First-principles data

## half-Heusler ZrCoSb
HSE06+D3 results
mean atomic volume: 17.5 A^3/atom

## Ir2 Lu1 in No. 227
optB86b-vdW results
a-axis lattice constant: 7.469 angstrom
experiment: a = 7.453 Å (diffraction)